r2SCAN+rVV10 predicts that zavaritskite (BiOF) [P4/nmm, No. 129] has a formation enthalpy of -2.0 eV/atom.
r²SCAN gives the (10-10) surface of CaCu5 [P6/mmm] a surface energy γ of 1.3 J/m².
Boltzmann equation in r2SCAN, with Bi's mass set to 88.9 gives bismuth scandium oxide (BiScO3) [C2/c, No. 15] (temperature: 300, mass of: Bi, mass: 88.9) an off-diagonal share of the phonon thermal conductivity at 300 K from r2SCAN Boltzmann transport with one atomic species assigned a different mass of 18.01 %, a Γ_4ph/Γ_total of heat-carrying phonons at 300 K (r2SCAN, BTE, mass of one element changed) of 14.1 %, a κ-weighted median phonon MFP at 300 K with mass substitution on one element (Boltzmann transport, r2SCAN meta-GGA) of 18.4 nm, a lattice thermal conductivity along the a axis at 300 K from the Boltzmann transport equation in r2SCAN with the atomic mass of one element changed of 3.27 W/mK, a r2SCAN lattice thermal conductivity κ_lat in the b direction at 300 K from the Boltzmann transport equation with one element's mass altered of 2.81 W/mK and a lattice thermal conductivity along the c axis at 300 K (BTE, r2SCAN, one element's mass modified) of 2.81 W/mK.
r2SCAN+rVV10 gives Hf2Se3 [Cc] an incompressibility of 79 GPa.
HSE06 gives Ag2HgGeS4 [Pc, No. 7] a formation enthalpy of -0.3 eV/atom.
r²SCAN predicts that barium samarium platinum oxide (BaSm2PtO5) [P4/mbm, No. 127] has an atomic volume of 15 Å3/atom. As measured, it has a volume of 14.64 Å³/atom (diffraction).
r2SCAN+rVV10 gives the (31-1) facet of PbY2Si2Se8 [Cc, No. 9] a surface energy γ of 0.4 J/m².
r²SCAN gives the (10-10) facet of Hf6CN2 [P-31m, No. 162] a surface energy γ of 2.3 J/m².
PBEsol predicts that Ag2Au3Zn3 intermetallic [P4mm, No. 99] has an incompressibility of 136 GPa.
HSE06 gives copper beryllium gallium telluride (CuBe2GaTe4) [I-4, No. 82] a computed band gap of 1.6 eV.
r2SCAN with spin-orbit coupling predicts that ordered GaTe0.25Se0.75 [P6_3mc, No. 186] has a valence-band-edge spin splitting calculated with r²SCAN of 0.000 meV, a CBM spin splitting (r2SCAN) of 0.000 meV, a linear-in-k spin-splitting parameter of the conduction band edge from r²SCAN of 0.07 eV Å, a Rashba contribution to the spin texture at the conduction band edge (r2SCAN) of 100 % and a uniaxial spin fraction at the CB edge (r2SCAN) of 50 %.
G0W0 with spin-orbit coupling gives Ga2SiTe [I-42d, No. 122] a computed band gap of 1.4 eV.
HSE06 gives Bi2W2O9 [Pbcn] a computed lowest direct bandgap of 3.54 eV.
HSE06 gives La3AlO6 [Cmc21] (temperature: 300) a lattice thermal conductivity (LTC) along the highest-LTC direction, HSE06-BTE, 300 K of 3.72 W/mK, an average isotopically pure lattice thermal conductivity at 300 K (BTE, HSE06) of 2.67 W/mK, a fraction of the scattering of heat-carrying phonons arising from four-phonon (4ph) processes in an HSE06 Boltzmann transport calculation at 300 K of 8.2 %, a κ-weighted median phonon MFP (HSE06, BTE, 300 K) of 32.2 nm, an aa component of the lattice thermal conductivity tensor at 300 K (phonon Boltzmann equation, DFT-HSE06) of 2.47 W/mK and a lattice thermal conductivity along the b axis at 300 K from the Boltzmann transport equation with HSE06 of 1.81 W/mK.
PBEsol predicts that zinc rhodium oxide (ZnRh2O4) [Fd-3m, No. 227] (temperature: 300) has a κL in the highest-conductivity direction (BTE, PBEsol, 300 K) of 45.16 W/mK, an average κL at 300 K without isotope scattering (PBEsol, phonon BTE) of 46.99 W/mK, a relative contribution of four-phonon processes to the scattering of heat-carrying modes at 300 K, from the Boltzmann transport equation with the PBEsol functional of 7.6 %, a mean free path at which the normalised cumulative κph reaches 0.5 at 300 K in PBEsol BTE calculations of 134.5 nm, an a-axis lattice thermal conductivity at 300 K (BTE, PBEsol) of 45.16 W/mK and a PBEsol phonon thermal conductivity in the b direction at 300 K from Boltzmann transport theory of 45.16 W/mK.
r²SCAN gives titanium vanadium oxide (Ti2V2O7) [P-1, No. 2] a shear modulus μ of 88 GPa and an E-modulus of 229 GPa.
r2SCAN+rVV10 gives Ba2CaRh intermetallic [C2/m, No. 12] a formation enthalpy of -0.2 eV/atom.
r2SCAN+U with the gap of HSE06, with independent particles gives Mn2VO5 [Pnma] a k (film, λ = 365 nm) of 0.48 and a n (film, λ = 365 nm) of 2.77.
r²SCAN gives B2 FeSi an incompressibility of 273 GPa. In experiments on it, the bulk modulus is 225 GPa (powder, experimental equation of state to 67 GPa).
r²SCAN predicts that Ho2MgFe3 intermetallic [R-3m, No. 166] (remark: 4f moments left out) has a net magnetization of 0.0 μB/atom.
r2SCAN+DMFT at 600 K with a fixed double counting, paramagnetic, with an assumed rate for phonons predicts that scandium iron carbide (Sc3FeC4) [Immm, No. 71] (remark: with mostly assumed scattering) has a DMFT-calculated specific electrical resistance at 600 K of 79 μΩ cm and a thermoelectric power calculated within DMFT at 600 K of -15.9 uV/K.
r2SCAN+rVV10 gives the (310) surface of luzonite-type In3GaAs4 [P-43m] a surface energy γ of 0.9 J/m².
r2SCAN+D4 gives niobium telluride (Nb3Te2) [I4/mmm, No. 139] a density of 7.78 g/cc, an energy relative to competing phases of 2 meV per atom and a total DOS at the Fermi energy of 0.51 per eV per atom.
the Bethe-Salpeter equation for an X-ray absorption spectrum (on r2SCAN's bands) predicts that Ca2(CN2)F2 [P-3m1, No. 164] has a BSE absorption cross-section at the first N K-edge peak of 5.13 Mb.